* Ag5Mn2F12 in C2/m: r2SCAN+U electron effective mass m* 3.50 mₑ
* Ca4YbO(BO3)3 in Cm: r2SCAN magnetic moment on the ytterbium atom 0.93 μ_B
* MnPd4PtAs in P4/mmm: r2SCAN compression modulus 170 GPa
* InGaS3 in P6_1: HSE06 calculated VBM–CBM gap 3.16 eV; vs experiment: band gap = 2.73 eV (imaging spectroscopic ellipsometry)
* Bi6SnSe10 in R-3m: r2SCAN+rVV10 ratio of bulk modulus to shear modulus 1.65, compressional wave velocity 2.95 km/s, shear wave velocity 1.71 km/s, vm 1.89 km/s, Debye temperature (ΘD) 184 K, amorphous limit of the lattice thermal conductivity 0.38 W/(m K)
* BiTeAt in P3m1: r2SCAN+rVV10 shifted to the HSE06 gap ordinary refractive index at 589 nm 5.44, refractive index along the c axis at 589 nm 4.46
* La6CoRh2Au in R3: r2SCAN ħω_p (intraband, unscreened) 2.08 eV, minimum unscreened plasma energy over polarizations 1.97 eV, ħω of the lowest plasmon 10.74 eV, plasmonic figure of merit −ε′/ε″ at 633 nm 0.08, solar absorptance of an opaque sample 43 %, luminous transmittance of a 10 nm thick film 26 %
* Mn5GeSi2 in Amm2: r2SCAN elastic stiffness C44 71.8 GPa, elastic stiffness C55 66.0 GPa, elastic stiffness C66 69.1 GPa